HfSi [Fm-3m] / r2SCAN / a-axis length 5.341 angstrom / volumetric mass density 9.005 g cm⁻³ / ⟨d_NN⟩ 2.671 angstrom / average distance between Si and its 6 nearest neighbours 2.671 angstrom; vs experimental value: HfSi (Pnma): density = 10.28 g/cm³ (X-ray)
Pd6CuGa [P4/mmm] / r2SCAN / a-axis length 5.465 angstrom / lattice constant c 3.856 angstrom
ordered SrS0.2Se0.8 [I4/mmm] / HSE06 / a-axis length 4.404 angstrom / lattice constant c 31.11 angstrom / volumetric mass density 4.327 g cm⁻³ / ⟨d_NN⟩ 3.082 angstrom / shortest interatomic distance d_min 3.037 angstrom
antiperovskite Mn4N [Pm-3m] / r2SCAN / a-axis length 3.982 angstrom; vs experimental value: a = 3.85 Å (L'1)
YMnFeGe2 [I-4m2] / r2SCAN / a-axis length 3.974 angstrom / lattice constant c 10.95 angstrom / volumetric mass density 6.627 g cm⁻³ / ⟨d_NN⟩ 2.601 angstrom / shortest interatomic distance d_min 2.483 angstrom
ScNbPd6 [P4/mmm], point defect Au_Pd (next to 4 Nb and 8 Pd), 1 in every 24 substituted / r2SCAN / a-axis length 3.956 angstrom / lattice constant c 7.938 angstrom / mean distance between the dopant and its 12 nearest neighbours 2.802 angstrom / relative change in volume per atom 0.584 %
γ-TeO2 / r2SCAN / a-axis length 4.433 angstrom / unit-cell parameter b 4.882 angstrom / lattice constant c 8.784 angstrom; vs experimental value: a = 4.343 Å (single crystal, 296 K, single-crystal X-ray diffraction, on the paper's own axes)
Sb2Se2Te [R3m], Ni substituting for Sb (next to 3 Se and 3 Te), 1 in 14 / r2SCAN+rVV10 / a-axis length 4.080 angstrom / lattice constant c 29.54 angstrom / mean distance between the dopant and its 6 nearest neighbours 2.689 angstrom / relative change in volume per atom -2.414 %
ScZn3InO6 [R3m], point defect Au_Zn (site 3 of 3), 1 in every 9 substituted / r2SCAN / a-axis length 3.387 angstrom / lattice constant c 41.80 angstrom / mean distance between the dopant and its 4 nearest neighbours 2.287 angstrom / relative change in volume per atom 1.596 %
Ba2SrS3 [P-3m1], point defect La_Ba, 1 in every 18 substituted / r2SCAN / a-axis length 4.433 angstrom / lattice constant c 10.88 angstrom / mean distance between the dopant and its 6 nearest neighbours 2.982 angstrom / relative change in volume per atom -1.143 %
ordered PtS0.5Se1.5, sheet / r2SCAN / a-axis length 6.337 angstrom / unit-cell parameter b 7.314 angstrom / thickness t measured between outermost atomic centres 2.709 angstrom
ordered TiBr0.5I2.5 [Amm2] / r2SCAN+D3(BJ) / a-axis length 6.607 angstrom / unit-cell parameter b 12.37 angstrom / lattice constant c 6.996 angstrom
HfZr2Se3Te3 [P3m1], point defect Bi_Te (site 3 of 3), 1 in every 12 substituted / r2SCAN+D3(BJ) / a-axis length 3.843 angstrom / lattice constant c 19.67 angstrom / mean distance between the dopant and its 3 nearest neighbours 3.030 angstrom / relative change in volume per atom -0.194 %
Ru2Rh [P3m1], point defect Pd_Rh (site 4 of 4), x_Pd = 8.33% / PBEsol / a-axis length 2.693 angstrom / lattice constant c 25.62 angstrom / mean distance between the dopant and its 12 nearest neighbours 2.687 angstrom / relative change in volume per atom 0.242 %
TiNbCAs [P-3m1] / r2SCAN / a-axis length 3.281 angstrom / lattice constant c 11.86 angstrom / volumetric mass density 6.838 g cm⁻³ / ⟨d_NN⟩ 2.310 angstrom / shortest interatomic distance d_min 2.198 angstrom
ordered MgGe0.5Si0.5N2 [Pmn21] / r2SCAN / a-axis length 6.137 angstrom / unit-cell parameter b 5.701 angstrom / lattice constant c 5.083 angstrom
YScPt2 [P21/m], point defect Ag_Pt (10-fold site), 1 in every 16 substituted / r2SCAN / a-axis length 5.760 angstrom / unit-cell parameter b 4.547 angstrom / lattice constant c 6.531 angstrom / mean distance between the dopant and its 10 nearest neighbours 3.020 angstrom / relative change in volume per atom 0.437 %
Ga2Al2N3P [Cmm2] / r2SCAN / a-axis length 6.610 angstrom / unit-cell parameter b 6.704 angstrom / lattice constant c 4.683 angstrom / volumetric mass density 4.263 g cm⁻³ / ⟨d_NN⟩ 1.994 angstrom / average distance between Ga and its 4 nearest neighbours 2.071 angstrom
SrIrIn2 [Cmcm] / r2SCAN / a-axis length 4.375 angstrom / unit-cell parameter b 11.07 angstrom / lattice constant c 8.011 angstrom / volumetric mass density 8.719 g cm⁻³ / ⟨d_NN⟩ 2.856 angstrom / shortest interatomic distance d_min 2.780 angstrom; vs experimental value: a = 4.348, b = 11.026, c = 7.986 Å (powder, X-ray diffraction, on the paper's own axes)
Sn3GeSi8 [P3m1], point defect P_Si (site 6 of 8), 1 in every 24 substituted / r2SCAN / a-axis length 4.064 angstrom / lattice constant c 19.85 angstrom / mean distance between the dopant and its 4 nearest neighbours 2.488 angstrom / relative change in volume per atom -0.246 %
Al2O3 [Pbcn], point defect Au_Al, 1 in every 16 substituted / HSE06 / a-axis length 7.065 angstrom / unit-cell parameter b 4.845 angstrom / lattice constant c 4.984 angstrom / mean distance between the dopant and its 6 nearest neighbours 2.128 angstrom / relative change in volume per atom 3.104 %
CaAg6Ga4 [P-6m2] / r2SCAN / a-axis length 7.415 angstrom / lattice constant c 4.318 angstrom
BaSr2Zn, (110) film, ~8 Å thick, indexed on the ordered crystal's axes / PBEsol / a-axis length 5.592 angstrom / unit-cell parameter b 10.43 angstrom / ⟨d_NN⟩ 3.486 angstrom / thickness t measured between outermost atomic centres 6.261 angstrom
Ca5Ge3 [I4/mcm], point defect Si_Ge (8-fold site), 1 in every 12 substituted / r2SCAN / a-axis length 7.689 angstrom / lattice constant c 14.79 angstrom / mean distance between the dopant and its 8 nearest neighbours 3.262 angstrom / relative change in volume per atom -0.156 %
Mg2Hg3Zn2Te7 [Cm], point defect Sb_Te (site 5 of 7), x_Sb = 4.76% / r2SCAN / a-axis length 19.85 angstrom / unit-cell parameter b 4.495 angstrom / lattice constant c 11.11 angstrom / mean distance between the dopant and its 4 nearest neighbours 2.704 angstrom / relative change in volume per atom -0.171 %
InAu7Ge2 [I4/mmm] / PBEsol / a-axis length 4.337 angstrom / lattice constant c 19.72 angstrom / volumetric mass density 14.67 g cm⁻³ / ⟨d_NN⟩ 2.691 angstrom / shortest interatomic distance d_min 2.631 angstrom
ScZr3O [R-3m], point defect Hf_Zr, 1 in every 21 substituted / r2SCAN / a-axis length 6.427 angstrom / lattice constant c 7.881 angstrom / mean distance between the dopant and its 2 nearest neighbours 2.236 angstrom / relative change in volume per atom -0.131 %
ZrPd6Ga [P4/mmm], point defect Ag_Pd (next to 2 Ga, 8 Pd and 2 Zr), 1 in every 24 substituted / r2SCAN / a-axis length 3.966 angstrom / lattice constant c 7.840 angstrom / mean distance between the dopant and its 12 nearest neighbours 2.823 angstrom / relative change in volume per atom 0.464 %
La2Pt2Ge3 [P21/m], point defect As_Ge (3-fold site), 1 in every 12 substituted / r2SCAN / a-axis length 4.419 angstrom / unit-cell parameter b 7.114 angstrom / lattice constant c 9.654 angstrom / mean distance between the dopant and its 3 nearest neighbours 2.672 angstrom / relative change in volume per atom 0.112 %
ordered Hf0.25Zr0.75Sb0.5P0.5 [P3m1] / r2SCAN / a-axis length 3.836 angstrom / lattice constant c 13.25 angstrom
A15 Mo3Al [Pm-3n], point defect Bi_Mo, x_Bi = 8.33% / r2SCAN / a-axis length 5.020 angstrom / mean distance between the dopant and its 14 nearest neighbours 2.977 angstrom / relative change in volume per atom 4.530 %
Y2CuZnAs2O2 [P-4m2] / r2SCAN / a-axis length 3.864 angstrom / lattice constant c 8.998 angstrom